First-principles data

r2SCAN+D3(BJ) run on AuS2Cl (C222_1, no. 20) finished: optical absorption threshold at 10 per micron = 1.501 eV, reflectance R at λ = 589 nm = 46.23 %, refractive index at 589 nm = 3.522, absorption index k at 589 nm = 2.398, refractive index at 193 nm = 2.016, absorption index k at 193 nm = 1.232
GW (G0W0 from HSE06) run on LiAgCrO4 (lithium silver chromium oxide) (I-4, no. 82), [001] axis strained uniaxially by +2.4% finished: optical absorption threshold at 10 per micron = 4.774 eV, reflectance R at λ = 589 nm = 10.89 %, refractive index at 589 nm = 1.985, absorption index k at 589 nm = 0.000, refractive index at 193 nm = 1.972, absorption index k at 193 nm = 0.447
PBEsol run on CdGa2Te4 (cadmium gallium telluride) (P-42m, no. 111), lattice fixed to that of MgGa2Te4 finished: optical absorption threshold at 10 per micron = 1.731 eV, reflectance R at λ = 589 nm = 36.72 %, refractive index at 589 nm = 3.854, absorption index k at 589 nm = 0.895, refractive index at 193 nm = 1.217, absorption index k at 193 nm = 2.239 [expt.: unstrained CdGa2Te4 (I-4): refractive index = 3 (spectroscopic ellipsometry)]
LC-ωPBE run on Cu2ZnSiSSe3 (Cm) (remark: doubtful: the result may have an error that comes from the set-up or the analysis) finished: optical absorption threshold at 10 per micron = 6.715 eV
mTASK run on CdHg3Zn3Se7 (cadmium mercury zinc selenide) (R3m, no. 160) finished: optical absorption threshold at 10 per micron = 2.576 eV, reflectance R at λ = 589 nm = 21.12 %, refractive index at 589 nm = 2.654, absorption index k at 589 nm = 0.329, refractive index at 193 nm = 2.357, absorption index k at 193 nm = 0.835
PBEsol run on Sb2S3 (R-3c), at 1 GPa (remark: doubtful: it relaxed to a cell whose proportions differ from the given one's by over 8%) finished: optical absorption threshold at 10 per micron = 1.233 eV, reflectance R at λ = 589 nm = 51.80 %, refractive index at 589 nm = 4.555, absorption index k at 589 nm = 2.635, refractive index at 193 nm = 1.269, absorption index k at 193 nm = 1.798 [expt.: Sb2S3 (amorphous) at ambient pressure: refractive index = 3.148 (at 633 nm, ellipsometry)]
HSE06 run on SnGeSe4 (P-42c, no. 112) finished: optical absorption threshold at 10 per micron = 2.762 eV, reflectance R at λ = 589 nm = 24.48 %, refractive index at 589 nm = 2.950, absorption index k at 589 nm = 0.152, refractive index at 193 nm = 2.008, absorption index k at 193 nm = 2.018
PBE0 run on Al2Ga2ZnMgO8 (Imm2, no. 44), (001) biaxial strain, ε = -1.5% finished: optical absorption threshold at 10 per micron = 6.996 eV, reflectance R at λ = 589 nm = 6.936 %, refractive index at 589 nm = 1.715, absorption index k at 589 nm = 0.000, refractive index at 193 nm = 1.989, absorption index k at 193 nm = 0.063
mTASK run on RbCO (I4/mmm) finished: optical absorption threshold at 10 per micron = 6.949 eV, reflectance R at λ = 589 nm = 5.130 %, refractive index at 589 nm = 1.586, absorption index k at 589 nm = 0.000, refractive index at 193 nm = 1.950, absorption index k at 193 nm = 0.022
AK13 run on KNbO3 (potassium niobium oxide) (Pm-3m, no. 221) finished: optical absorption threshold at 10 per micron = 2.740 eV, reflectance R at λ = 589 nm = 20.16 %, refractive index at 589 nm = 2.630, absorption index k at 589 nm = 0.000, refractive index at 193 nm = 1.532, absorption index k at 193 nm = 0.748 [expt.: KNbO3 (Amm2): refractive index = 2.3]
evGW0@r2SCAN run on Ge2ZrSnO6 (P4/mmm, no. 123) finished: optical absorption threshold at 10 per micron = 3.149 eV, reflectance R at λ = 589 nm = 23.56 %, refractive index at 589 nm = 2.887, absorption index k at 589 nm = 0.000, refractive index at 193 nm = 1.245, absorption index k at 193 nm = 1.378
PBEsol run on AgZn2GaO4 (Aem2) (remark: doubtful: it relaxed to a cell whose proportions differ from the given one's by over 8%) finished: optical absorption threshold at 10 per micron = 2.295 eV, reflectance R at λ = 589 nm = 14.96 %, refractive index at 589 nm = 2.157, absorption index k at 589 nm = 0.423, refractive index at 193 nm = 2.083, absorption index k at 193 nm = 0.736